First-principles data

Within HSE06@PBE, the (11-20) surface of RbAsF6 (rubidium hexafluoroarsenate) (R-3, No. 148) (11.4 Å thick) is found to have an ionization potential of 11.24 eV.
Within HSE06@PBE, the (11-20) surface of CuPt-ordered GaP0.5As0.5 (5.9 Å thick) is found to have an ionization potential of 5.54 eV.
A (0001) film of SiO2 (about 9 Å thick, with Se for the outermost O) was studied in LDA, where its ionization potential equals 6.62 eV.
Within PBE+SOC, a 2D sheet of 2H-tungsten ditelluride (P63/mmc, No. 194) (layer number N = 1) is found to have an ionization potential of 4.40 eV.
A neutral Te vacancy (site 4 of 6) in a sheet of Bi3SbTe6 (20 atoms per supercell) was studied in rSCAN, where its ionization potential equals 4.72 eV.
The (10-10) surface of ordered Sc0.5Ga0.5N (R-3m, No. 166) (5.4 Å thick) was studied in LDA, where its ionization potential equals 3.88 eV.
A film, in (001) orientation, of ordered Mg0.5Zn0.5O (≈9-Å-thick layer, film plane {100} in the underlying cubic frame) was studied in vdW-DF2, where its ionization potential equals 4.69 eV.
The (11-20) surface of ZnSiN2 (zinc silicon nitride) (R3m, No. 160) (9.2 Å thick) was studied in GGA-PBE, where its ionization potential equals 5.40 eV.
Within GGA-PBEsol, the (11-20) surface of CuPt-ordered In0.5Ga0.5P (R3m, No. 160) (4.0 Å thick) is found to have an ionization potential of 5.51 eV.
Within GGA-PBE, the (100) surface of ordered Si0.5Ge0.5O2 (P21, No. 4) (8.8 Å thick) is found to have an ionization potential of 7.13 eV.
Within GGA-PBEsol, the (100) surface of In3N2As (Imm2, No. 44) (7.5 Å thick) is found to have an ionization potential of 5.04 eV.
Within GGA-PBEsol, the (010) surface of α-CsSO2F (Pnma) (6.3 Å film) is found to have an ionization potential of 6.38 eV.
The (100) surface of ordered Sn0.5Si0.5O2 (Pmn21, No. 31) (8.9 Å thick) was studied in GGA-PBEsol, where its ionization potential equals 6.41 eV.
Within r²SCAN, the (10-10) surface of cadmoselite (cadmium selenide) (7.6 Å thick) is found to have an ionization potential of 5.96 eV. As measured, CdSe (P63mc) has an ionisation energy of 6.6 eV (photoemission threshold).
A sheet of 2H-MoTe2 (P63/mmc) (3 layers) was studied in r2SCAN+rVV10, where its ionization potential equals 4.99 eV. Measurements on MoTe2 (P63/mmc) find an ionisation energy of 4.9 eV ((0001) face, photoemission).
Within GGA-PBEsol, the (100) surface of Sr2MgB2S6 (C2/m, No. 12) (4.8 Å thick) is found to have an ionization potential of 4.37 eV.